[r2SCANh] ZnAlAsS (space group Pmn21): volume = 21 Å³/atom
[DFT-r2SCAN] monoclinic CdSn₃Ta₂O₉ (space group Cm, monoclinic): volume = 15 Å³/atom
[DFT-r2SCAN] tetragonal ordered Mg₀.₂₅Cd₀.₂₅Zn₀.₅Te (space group I-42m, tetragonal): volume = 31 Å³/atom
[DFT-r2SCAN] monoclinic Ca₂Pt₂Ga (space group C2/c, monoclinic): volume = 21 Å³/atom
[r2SCAN+rVV10] BiCu3Se4 (space group I-42m): volume = 23 Å³/atom
[r2SCANh] tetragonal RaSrZr₂O₆ (space group P4/mmm, tetragonal): volume = 15 Å³/atom
[vdW-DF-cx] orthorhombic ZrGeTe₄ (space group Cmc2₁, orthorhombic): volume = 29 Å³/atom [measured: volume = 29.04 Å³/atom (150 K, diffraction)]
[DFT-r2SCAN] tetragonal Zn₃MnS₄ (space group I-42m, tetragonal): volume = 20 Å³/atom
[DFT-r2SCAN] CsRb2Ho(PO4)2 (space group P-3m1): volume = 16 Å³/atom
[HSEsol] tetragonal Sn₂MoO₆ (space group P4₂/mnm, tetragonal): volume = 12 Å³/atom
[DFT-r2SCAN] hexagonal CuSb (space group P6₃/mmc, hexagonal): volume = 19 Å³/atom
[DFT-r2SCAN] rhombohedral Ag₂ZrTeO₆ (space group R-3, rhombohedral): volume = 12 Å³/atom
[DFT-r2SCAN] monoclinic IrTe₂ (space group C2/m, monoclinic): volume = 24 Å³/atom [measured: IrTe2 (C2): volume = 23.77 Å³/atom (100 K, diffraction)]
[r2SCAN+rVV10] tetragonal Ba₄SnSb (space group I4mm, tetragonal): volume = 44 Å³/atom
[r2SCANh] Rb2TeS4 (space group C2/m): volume = 30 Å³/atom
[DFT-r2SCAN] CaFe2O4-type NaTi₂O₄: volume = 10 Å³/atom [measured: volume = 10.51 Å³/atom (diffraction)]
[vdW-DF3-opt2] tetragonal SrRhBe (space group P4/nmm, tetragonal): volume = 24 Å³/atom
[r2SCAN+rVV10] orthorhombic Ba₂BiInSe₅ (space group Cmc2₁, orthorhombic): volume = 30 Å³/atom [measured: volume = 30.29 Å³/atom (293 K, diffraction)]
[DFT-r2SCAN] BaPtGa (space group P213): volume = 27 Å³/atom
[DFT-r2SCAN] HgMoO4 (space group P2/c): volume = 13 Å³/atom [measured: HgMoO4 (C2/c): volume = 13.58 Å³/atom (diffraction)]
[r2SCAN+rVV10] orthorhombic FeP₄ (space group C222₁, orthorhombic): volume = 14 Å³/atom [measured: volume = 14.13 Å³/atom (diffraction)]
[DFT-r2SCAN] scheelite ThGeO₄: volume = 13 Å³/atom [measured: ThGeO4 (I41/amd): volume = 14.24 Å³/atom (diffraction)]
[DFT-r2SCAN] orthorhombic ZrSnSe₄ (space group Imm2, orthorhombic): volume = 28 Å³/atom
[r2SCAN+rVV10] CuAlGeS4 (space group I-4): volume = 20 Å³/atom
[rev-vdW-DF2] trigonal HfZr₂Se₆ (space group P-3m1, trigonal): volume = 25 Å³/atom
[DFT-r2SCAN] hexagonal Hf₅Ge₃ (space group P6₃/mcm, hexagonal): volume = 19 Å³/atom
[r2SCAN+rVV10] rhombohedral LiGe₃SbSe₅ (space group R3m, rhombohedral): volume = 23 Å³/atom
[DFT-r2SCAN] Li3YIn4 (space group Fmm2): volume = 22 Å³/atom
[DFT-PBEsol] Zr3CBi (space group Cmcm): volume = 19 Å³/atom
[r2SCAN+rVV10] monoclinic ordered Cd₀.₅Zn₀.₅Te₀.₂₅Se₀.₇₅ (space group C2, monoclinic): volume = 27 Å³/atom
[DFT-r2SCAN] ReNi7 (space group Fm-3m): volume = 11 Å³/atom
[DFT-r2SCAN] rhombohedral KBaYB₆O₁₂ (space group R3, rhombohedral): volume = 12 Å³/atom